- CoVZr (space group Amm2, no. 38): DFT (PBE) lattice parameter a 8.052 Å, cell length b 5.101 Å, c lattice constant 8.831 Å
- HfS₄Zr, 2D slab, biaxial strain ε∥ = +3%: DFT (PBEsol) CBM depth below vacuum 5.16 eV
- MoS₂Se₂W (space group P6̄m2, no. 187): DFT (r2SCAN) CBM effective mass 0.63 m₀
- Cl₃Ti (space group P3̄1m, no. 162): rev-vdW-DF2 volume 22.3 A^3/atom [lab value: Cl3Ti (R-3): volume = 24.04 Å³/atom (diffraction)]
- LiCuO (space group I4/mmm), +2.25% shear strain between [110] and [001]: rigid-ion Morse (force field) energy difference ΔE with respect to the unstrained lattice -0.072 meV per atom, shear stress component -0.088 GPa
- In₄N₂PSb (space group Cm, no. 8): DFT (LDA) DOS near EF (about ±0.2 eV) 0.198 states/eV per atom
- SnGeS4 (space group P-3m1), +2.25% shear strain between [11-20] and [0001]: HSE06@PBE calculated direct gap Eg,dir 1.776 eV
- wurtzite GaN (space group P63mc), -1.5% biaxial strain in the (11-20) plane: MACE-MPA-0+D3(BJ) (machine-learned potential) lowest Γ-point phonon frequency excluding acoustic modes (imaginary reported as negative) 131.1 cm⁻¹
- HfZrW3Ti3Si8 (space group Pmm2), +1.2% biaxial strain in the (001) plane: DFT (PBE) (remark: doubtful) energy difference ΔE with respect to the unstrained lattice 4.012 meV per atom
- AsNa₃S₄ (space group P4̄3m, no. 215), with the lattice vectors of Na₃TaS₄: DFT (r2SCAN) calculated band gap Eg 3.15 eV
- O₉ReW₂ (space group P3̄m1, no. 164): MACE-MPA-0 (machine-learned potential) elastic tensor component C44 183.7 GPa, Poisson's ratio (Voigt–Reuss–Hill average) 0.270, polycrystalline P-wave velocity 7.179 km s⁻¹, polycrystalline shear wave velocity 4.029 km s⁻¹, elastic Debye temperature θD 552.3 K
- CaCu5-type Cu₅Sr (space group P6/mmm, no. 191), (0001) biaxial strain, ε = -2%: PET-OMAD-S (machine-learned potential) volume 14.9 A^3/atom [lab value: unstrained Cu5Sr (P6/mmm): volume = 16.21 Å³/atom (diffraction)]
- HfO₈Ti₃ (space group P2, no. 3), (001) in-plane biaxial strain of +3%, no out-of-plane cell relaxation: DFT (PBE) (remark: doubtful) CBM effective mass 3.33 m₀
- AlAs₂Br₂Nb, 2D slab, biaxial strain ε∥ = -1.6%: DFT (LDA) (remark: doubtful) CBM depth below vacuum 5.06 eV
- Sn2GeSi (space group P-4m2), at 6 GPa: hybrid DFT (HSE06) calculated direct gap Eg,dir 0.934 eV
- ZnSiO3 (space group Ibam), +2% biaxial strain in the (100) plane: DFT (PBEsol) lattice parameter a 9.049 Å, cell length b 11.14 Å, c lattice constant 5.606 Å, density 3.326 g/cm³, average nearest-neighbour interatomic distance 1.698 Å, shortest Si nearest-neighbour distance 1.632 Å [lab value: unstrained ZnSiO3 (ilmenite, R-3): density = 5.253 g/cm³ (X-ray density, powder X-ray diffraction)]